Formula, Symmetry, Case, expt., Functional, Result
rhombohedral TlCdN3O6, #146, -, -, HSE06, theoretical least direct gap 3.81 eV; theoretical band gap with spin-orbit coupling 3.60 eV
orthorhombic TaZn2N3, #36, -, -, HSE06, theoretical least direct gap 3.58 eV
alpha-NbO2, #88, -, "band gap 0.88 eV, density 5.9 g/cm³ (single crystal, 293 K)", HSE06, theoretical least direct gap 1.60 eV; theoretical band gap with spin-orbit coupling 1.45 eV; density 5.94 g/cm³; energy above competing phases -11 meV/atom
triclinic GaY3O6, #2, no spin, "GaY3O6 (Cmc21): band gap 5.49 eV (powder, UV-visible absorption)", r²SCAN, theoretical least direct gap 3.71 eV
rhombohedral Sn3Bi2Te6, #166, -, -, HSE06, theoretical least direct gap 0.56 eV; theoretical band gap with spin-orbit coupling 0.00 eV
triclinic VMnBiO5, #2, -, "band gap 1.8 eV (powder, diffuse reflectance)", HSE06, theoretical least direct gap 2.91 eV; theoretical band gap with spin-orbit coupling 2.81 eV
tetragonal HfSr2O4, #138, -, -, HSE06, theoretical least direct gap 5.49 eV; theoretical band gap with spin-orbit coupling 5.41 eV
orthorhombic GaBeCuSe3, #20, -, -, HSE06, theoretical least direct gap 2.15 eV; theoretical band gap with spin-orbit coupling 2.08 eV